Calculations on Bi2 O1 S2 (space group P4/nmm) with rVV10 (remark: without LO-TO splitting) yield a highest optical phonon frequency at Γ of 446 cm⁻¹. Experimentally, unstrained V2O5 (layered V2O5 (PDF 41-1426), Pmmn) has a highest zone-centre phonon of 996 cm⁻¹ (powder, operando Raman spectroscopy). With DFT (PBEsol), we obtain for B-V2O5 (space group C2/c) (strained +3% in shear between [001] and [010]) (remark: without LO-TO splitting) a highest optical phonon frequency at Γ of 947 cm⁻¹. With PET-OMat-S (machine-learned potential), we obtain for Ca1 H2 Pd1 (space group R-3m) (remark: without LO-TO splitting) a highest optical phonon frequency at Γ of 1844 cm⁻¹. Calculations on RbNaCa2P2 (space group P4mm) with DFT (PBEsol) (remark: without LO-TO splitting) yield a highest optical phonon frequency at Γ of 263 cm⁻¹.